Computed values

Task: estimate the r2SCAN result for monoclinic Nb₄Mo₂C₅ (C2/m) (spin-orbit: if heavy).
Answer: logarithmic mean energy of the phonons that couple in r2SCAN, with any correction for spin-orbit coupling 23.8 meV, London penetration depth without defects in r2SCAN, with any correction for spin-orbit coupling 72 nm, coherence length without defects in r2SCAN, with any correction for spin-orbit coupling 22 nm, spread of the superconducting gap over the Fermi surface in r2SCAN, with any correction for spin-orbit coupling 34 % and product of λ and the phonons' mean square energy in r2SCAN, with any correction for spin-orbit coupling 1197 meV²

Q: What does r²SCAN+rVV10 give for the (01-12) surface of RbPbAt3 (R3c)?
A: The surface energy is 0.15 J/m2.

Task: estimate the a learned potential, on a structure that the potential relaxed and DFT didn't result for NbWO4F2 (P4/mmm).
Answer: volume by a learned potential, on a structure that it relaxed and DFT didn't 14.62 Å³ per atom, formation energy by a learned potential, on a structure that it relaxed and DFT didn't -2.522 eV per atom and energy above rivals by a learned potential, on a structure that it relaxed and DFT didn't 143 meV per atom

Task: estimate the r²SCAN+rVV10 result for Cu2HgSiTe3Se (Cm).
Answer: density 6.49 g/cm³, energy above competing phases 23 meV/atom and cohesive energy 3.18 eV/atom

Task: estimate the r2SCAN result for the (101̄0) surface of moissanite-6H (silicon carbide).
Answer: surface energy 3.59 J/m2
When SiC (phase not stated) is measured, the mean surface energy is 2.8 J/m² (ceramic).

Q: What does r²SCAN+rVV10, for one domain at 0 K give for Na2SnGeI3Br3 (R3)?
A: The size of the longitudinal piezoelectric coefficient d along c is 83.9 pC/N.

Task: estimate the r2SCAN result for the (210) surface of tetragonal Nb₂ReO₃ (P4/mmm).
Answer: surface energy 1.58 J/m2

Task: estimate the r2SCAN result for Mg4GaB4N (P-3m1).
Answer: formation energy -0.25 eV/atom

Q: What does r²SCAN+rVV10 give for Ca4SnTe5 (C2/m)?
A: The formation energy is -1.58 eV/atom.

Q: What does HSE06 give for LuBeAsTe (P3m1)?
A: The calculated band gap is 0.48 eV.

Task: estimate the HSE06 result for La3YO6 (R-3).
Answer: formation energy -3.58 eV/atom

Q: What does r²SCAN+U give for monoclinic Co₃Mn₅O₁₆ (Cm)?
A: The shear modulus is 92 GPa and the Young's modulus is 230 GPa.

Q: What does Boltzmann equation in PET-MAD, on a structure that the potential relaxed and DFT didn't give for monoclinic GeIrS (P2₁/c) (temperature: 300, grain: 20)?
A: The share of the lattice thermal conductivity that is tunnelling between modes at 300 K by the Boltzmann equation in a learned potential is 0.46 %, the share of the heat-carrying phonons' scattering that is by four-phonon collisions at 300 K by the Boltzmann equation in a learned potential is 2.0 %, the free path beyond which half of the heat is carried at 300 K by the Boltzmann equation in a learned potential is 93.3 nm, the lattice thermal conductivity along a at 300 K by the Boltzmann equation in a learned potential is 19.35 W/(m K), the lattice thermal conductivity along b at 300 K by the Boltzmann equation in a learned potential is 21.37 W/(m K) and the lattice thermal conductivity along c at 300 K by the Boltzmann equation in a learned potential is 19.39 W/(m K).

Task: estimate the r²SCAN+U result for triclinic MgTiV₂O₈ (P1̄).
Answer: shear modulus 46 GPa and Young's modulus 125 GPa

Task: estimate the r2SCAN result for orthorhombic Mg₆Pd₃Sn (Cmmm).
Answer: phonon-limited resistivity at 300 K 12.9 μΩ cm

Task: estimate the optB86b-vdW result for orthorhombic Nd₂SbTe₅ (Amm2).
Answer: density 7.02 g/cm³, energy above competing phases 52 meV/atom and states at Fermi level 0.43 per eV per atom

Task: estimate the HSE06 result for orthorhombic MgO₂ (magnesium peroxide) (Pnnm).
Answer: calculated band gap 5.65 eV
Experimentally, MgO2 (Pa-3) has an optical gap of 4.41 eV (nanostructure, UV-Vis absorption).

Q: What does r2SCAN give for the (101̄1) surface of rhombohedral TmScO₃ (R3̄)?
A: The surface energy is 1.63 J/m2.

Task: estimate the Boltzmann equation in PET-MAD, on a structure that the potential relaxed and DFT didn't result for cubic Cs₂NaAs₃O₉ (P2₁3) (temperature: 300).
Answer: mean lattice thermal conductivity at 300 K by the Boltzmann equation in a learned potential 0.39 W/(m K), lattice thermal conductivity in its best direction at 300 K by the Boltzmann equation in a learned potential 0.39 W/(m K), lattice thermal conductivity in its worst direction at 300 K by the Boltzmann equation in a learned potential 0.39 W/(m K), ratio of the best direction's lattice thermal conductivity to the worst's at 300 K by the Boltzmann equation in a learned potential 1.00, mean lattice thermal conductivity with one isotope of each element at 300 K by the Boltzmann equation in a learned potential 0.39 W/(m K) and mean width of the phonons, as a share of their frequency, at 300 K by the Boltzmann equation in a learned potential 6.20 %

Task: estimate the r²SCAN+rVV10 result for Ag2Ti2VO6(PO4) (P21).
Answer: bulk modulus 96 GPa

Task: estimate the HSE06 result for rhombohedral Al₂S₃ (aluminium sulfide) (R3̄c).
Answer: calculated least direct gap 3.72 eV, density 2.91 g/cm³ and energy above competing phases 37 meV/atom
Experimentally, it has a density of 2.36 g/cm³ (γ). Experimentally, Al2S3 (α, P61) has a band gap of 4.1 eV (300 K).

Task: estimate the r2SCAN result for tetragonal Tl₂In₄Ga₄Te₁₉ (P4̄).
Answer: net magnetic moment 0.00 μB/atom

Task: estimate the r2SCAN result for orthorhombic SiB₂O₅ (P2₁2₁2₁).
Answer: volume 9.7 Å³/atom

Q: What does Boltzmann equation in r²SCAN give for monoclinic Li₂MgCrRe₂B₆P₁₂ (Cm) (temperature: 300)?
A: The ratio of the lattice thermal conductivity in r2SCAN at 300 K in the best direction to that in the worst is 6.6, the mean width of the phonons, as a share of their frequency, in r2SCAN at 300 K is 0.6 % and the share of the lattice thermal conductivity that is tunnelling between modes at 300 K by the Boltzmann equation in r2SCAN is 3.31 %.